Simulation summary

According to GLLB-SC, ScGe2SbTe5 (P3m1) has an electron effective mass of 0.59 m₀. According to hybrid DFT (HSE06), TiSiC2 (P3m1) (uniaxial [0001] strain of -2%) has a calculated minimum direct energy gap of 2.271 eV. At the DFT (LDA) level, Tl2TeCl6 (Fm-3m) (+1.5% (001) biaxial strain) shows an average volume per atom of 25.7 Å3/atom. In experiments on unstrained Tl2TeCl6 (Fm-3m), the volume is 28.68 Å³/atom (diffraction). At the DFT (r2SCAN) level, Li2ScAlO4 (P-3m1) shows a calculated energy band gap of 4.14 eV. According to DFT-PBEsol, BaSnNb2O6 (P4/mmm) (-3% (001) biaxial strain) has an average volume per atom of 12.8 Å3/atom. According to DFT-PBEsol, PbCd3S2Se2 (Cm) (+2% (100) biaxial strain) has an energy relative to the unstrained structure of 2.115 meV/atom and an average in-plane stress (σxx + σyy)/2 (tensile > 0) of 0.620 GPa. At the DFT-PBE level, Li2GaAlO4 (C2221) (+2% biaxial strain in the (001) plane) shows a direction-averaged hole mass mh (harmonic mean) of 2.748 m₀, an energy relative to the unstrained structure of 3.711 meV/atom and an average in-plane stress (σxx + σyy)/2 (tensile > 0) of 2.923 GPa. According to DFT-PBEsol, LaBiAl2O6 (P4/nbm) has a direction-averaged hole mass mh (harmonic mean) of 1.020 m₀ and an energy per atom referenced to the I-42m atomic arrangement of 3.735 meV/atom. At the RPBE level, BaSr2O3 (P-3m1) (uniaxial [0001] strain of -3%) shows a min. optical phonon freq. at Γ (imag. as negative) of 69.62 cm^-1. At the rSCAN level, SiGe (P3m1) (+0.75% [1-100]/[0001] shear strain) shows a direction-averaged hole mass mh (harmonic mean) of 0.166 m₀. According to DFT-PBE, LaScSi2O7 (C2) (lattice parameters set to LuScSi2O7 values) (remark: without LO-TO splitting) has a highest Γ-point phonon frequency of 990 cm^-1. According to DFT-PBEsol, Ta2W2CN (P2/m) has an average volume per atom of 12.8 Å3/atom.